Calculated properties

r2SCAN predicts that lanthanum cobalt germanide (LaCoGe) (P4/nmm, tetragonal) (spin polarisation off) has a V/N of 21 Å3/atom. In the lab, LaCoGe (P4/nmm) shows a volume of 20.60 Å³/atom (diffraction). r2SCAN gives radium platinum phosphide (RaPtP) (P21/c, monoclinic) a V/N of 26 Å3/atom. r2SCAN+rVV10 predicts that palladium indium chloride (PdInCl7) (C222, orthorhombic) has a V/N of 28 Å3/atom. r2SCAN predicts that actinium gold silicide (Ac3Au2Si2) (Immm, orthorhombic) has a V/N of 28 Å3/atom. rev-vdW-DF2 gives 2H-CdI2 a V/N of 36 Å3/atom. When CdI2 (P3m1) is measured, the volume is 35.47 Å³/atom (diffraction). r2SCAN gives Na2CO3 (C2/m) a V/N of 11 Å3/atom. Measurements on it find a volume of 11.39 Å³/atom (110 K, diffraction). r2SCAN predicts that SrMgPd2Ag (Pmmn) (no spin) has a V/N of 21 Å3/atom. r2SCAN predicts that SmBa2SbO6 (Fm-3m, cubic) has a V/N of 16 Å3/atom. In experiments on it, the volume is 15.37 Å³/atom (diffraction). r2SCAN+rVV10 predicts that B1 CeP has a V/N of 26 Å3/atom. Experiment gives it a volume of 25.63 Å³/atom (diffraction). rev-vdW-DF2 gives LiOH·H2O (C2/m) a V/N of 8 Å3/atom. In experiments on it, the volume is 7.59 Å³/atom (diffraction). r2SCAN predicts that rubidium platinum sulfide (Rb2Pt3S4) (Fmmm, orthorhombic) has a V/N of 25 Å3/atom. When it is measured, the volume is 25.59 Å³/atom (diffraction). r2SCAN predicts that BaSc2Sn2 (I4/mmm) has a V/N of 31 Å3/atom. r2SCAN+rVV10 predicts that calcium cadmium chloride (CaCd4Cl10) (R-3m, rhombohedral) has a V/N of 25 Å3/atom. PBEsol predicts that Ba4Pd11Cd2H2 (C2/m) has a V/N of 19 Å3/atom. r2SCAN gives cesium platinum phosphide (CsPt2P2) (I4/mmm, tetragonal) a V/N of 25 Å3/atom. PBE gives nickel zinc germanide (Ni2ZnGe) (Fm-3m, cubic) a V/N of 12 Å3/atom. BEEF-vdW predicts that lithium platinum silicide (Li2PtSi3) (P63/mmc, hexagonal) has a V/N of 15 Å3/atom. r2SCAN predicts that β-AlLi5O4 has a V/N of 9 Å3/atom. Experimentally, it has a volume of 9.35 Å³/atom (diffraction). r2SCAN+rVV10 predicts that Cu3I2Cl (Pnma) has a V/N of 23 Å3/atom. vdW-DF3-opt2 gives cesium bromide (Cs3Br2) (R-3m, rhombohedral) a V/N of 58 Å3/atom. HSE06+D3 gives Sc2CO (I41/amd, tetragonal) a V/N of 11 Å3/atom. PBEsol gives magnesium hafnium cobalt silicide (Mg2HfCo4Si4) (I4/mmm, tetragonal) a V/N of 14 Å3/atom. r2SCAN gives calcium cerium bismuth oxide (CaCeBi2O6) (Pm, monoclinic) a V/N of 18 Å3/atom. r2SCAN predicts that cesium lithium thallium oxide (Cs3Li2Tl5O10) (P3m1, trigonal) has a V/N of 16 Å3/atom. r2SCAN+rVV10 gives tetragonal Pb2CsCl5 a V/N of 30 Å3/atom. Experimentally, it has a volume of 30.19 Å³/atom (223 K, diffraction). r2SCAN predicts that calcium titanium sulfide (Ca2TiS4) (Cmm2, orthorhombic) has a V/N of 24 Å3/atom. r2SCAN+rVV10 predicts that yttrium tin iodide (YSnI) (Pmmn, orthorhombic) has a V/N of 38 Å3/atom. r2SCAN gives lithium rhodium fluoride (Li3RhF6) (R3, rhombohedral) a V/N of 10 Å3/atom. r2SCAN+rVV10 predicts that yttrium zirconium germanide (YZrGe) (I4/mmm, tetragonal) has a V/N of 23 Å3/atom. r2SCAN predicts that ZnSc2Al2O7 (Pm) has a V/N of 11 Å3/atom. r2SCAN predicts that Ti2Cd4N (P-3m1) has a V/N of 17 Å3/atom. r2SCAN+rVV10 predicts that lanthanum nickel silicide (LaNiSi) (I41md, tetragonal) has a V/N of 20 Å3/atom.